Computed values

Compound, Symmetry, System, Theory, Remark, Result, measured
Li3ClI2, Imm2, -, PBEsol+SOC, -, computed band gap 3.82 eV, -
Rb2SCl4, I4/mmm, -, AM05, -, electron effective mass 1.23 m_e, -
Sc8Ru6CoRh, Cmmm, [010] axis strained uniaxially by +4.5%, WC, -, density of states within about 0.4 eV of the Fermi level 0.859 states/eV per atom, -
Fe7Si, I4/mmm, -, HSE06, -, magnetic moment 2.32 μB/atom, -
VTe2, P-3m1, -, r²SCAN+rVV10, -, lattice constant a 3.706 Å; lattice constant c 6.526 Å; density 6.550 g/cm³; mean distance to the nearest neighbour 2.713 Å; shortest distance from V to another atom 2.713 Å, "a = 3.689, c = 6.405 Å (CdI2 type)"
Ba2MgS2Br2, I4/mmm, -, LDA, -, volume 27.4 Å³/atom, -
MgCoCu2B, P4/mmm, -, PBEsol, -, density of states within about 0.2 eV of the Fermi level 0.622 states/eV per atom; shear modulus (Hill average) 57.88 GPa; Young's modulus (Hill average) 153.4 GPa; elastic constant C11 301.8 GPa; elastic constant C12 63.80 GPa; elastic constant C13 59.10 GPa, -
WV2C, Cmcm, [100] axis strained uniaxially by +3%, OFR2, -, density of states within about 0.2 eV of the Fermi level 0.477 states/eV per atom, -
IrTi4Al5, P4/mmm, -, HSE06, -, formation energy -0.58 eV/atom, -
FePdNi3, Cmcm, -, PBEsol, -, density 9.778 g/cm³; mean distance to the nearest neighbour 2.482 Å; lattice constant a 3.569 Å; lattice constant b 17.86 Å; lattice constant c 3.605 Å; mean distance from the Pd site to its 12 nearest neighbours 2.578 Å, -
Ca2Pd2Ag, C2/c, -, HSE06, -, formation energy -0.66 eV/atom, -
C2H8CdI2N4O2, P2_1/c, -, SG4, -, hole mass (harmonic mean over directions) 2.291 m_e, -
Nb3Ru5Ir4, Pmmm, on the lattice of Nb3Ru5Co4, MACE-MPA-0 (machine-learned potential), -, bulk modulus 490 GPa, -
SiO2, P6_322, [11-20] axis strained uniaxially by -1.6%, r2SCAN, -, volume 15.5 Å³/atom, unstrained SiO2 (P3221): volume = 12.57 Å³/atom (diffraction)
Ti8Co3Ag, P4/mmm, -, LDA, -, magnetic moment 0.00 μB/atom, -
wilkmanite (Ni3Se4), C2/m, -, r2SCAN, -, formation energy -0.32 eV/atom, -
MgBe3Se4, P-43m, +3% biaxial strain in the (001) plane, PET-OMat-S (machine-learned potential), -, volume 20.2 Å³/atom, -
MgY2Ni4Si3, P-4m2, +1.5% biaxial strain in the (110) plane, HSE06, -, computed band gap 0.00 eV, -
MgSc2Fe, P4/mmm, -, HSE06, -, lowest optical phonon at the zone centre (negative if imaginary) 162.5 cm⁻¹, -
Mg2ScTaO6, R3, -, r2SCAN, -, lattice constant a 5.202 Å; lattice constant c 14.06 Å; density 5.602 g/cm³; mean distance to the nearest neighbour 1.994 Å, -
PbZnTe2, R3m, (0001) plane strained biaxially by -2%, optB88-vdW, -, electron effective mass 0.35 m_e, -
Ti4MnSe8, R-3m, -, r2SCAN, -, magnetic moment 0.49 μB/atom, -
La2Zn2Cu, C2/m, -, r²SCAN+SOC, doubtful: it includes the strain energy of another functional's geometry, formation energy -0.29 eV/atom, -
Mg5ZnSe3Te3, P3m1, -, HSE06, -, computed band gap 2.53 eV, -
Sc5Cu4Al, P4/mmm, -, PBEsol, -, elastic constant C33 127.9 GPa; elastic constant C44 61.02 GPa; Poisson's ratio (Hill average) 0.297; longitudinal speed of sound in a polycrystal 5.558 km/s; transverse speed of sound in a polycrystal 2.986 km/s; elastic Debye temperature 385.9 K, -
Mg2RuH6, Fm-3m, -, PBEsol, doubtful, hole mass (harmonic mean over directions) 8.257 m_e, -
CsCuBr3, I4/mmm, [001] axis strained uniaxially by +2.4%, r²SCAN0, doubtful, computed band gap 1.29 eV, "unstrained CsCuBr3 (orthorhombic, face-sharing octahedral dimers, C2221): band gap = 1.8 eV (powder, 300 K, diffuse reflectance UV-Vis)"
Ni8Ge, I4/mmm, -, PBEsol, -, magnetic moment 0.28 μB/atom, -
CuAl2-type AgIn2, -, -, r²SCAN+D3(BJ)-ATM+SOC, -, computed band gap 0.00 eV, "band gap = 0 eV (C16, a metal, no gap)"
Cd4Hf3SnO12, P-1, -, HSE06, -, computed band gap 3.75 eV, -
CaSe2, Pna21, -, OFR2, -, hole mass (harmonic mean over directions) 0.412 m_e, -
Cs2MoI3Br3, P-3m1, (0001) plane strained biaxially by +2%, r2SCAN, -, magnetic moment 0.22 μB/atom, -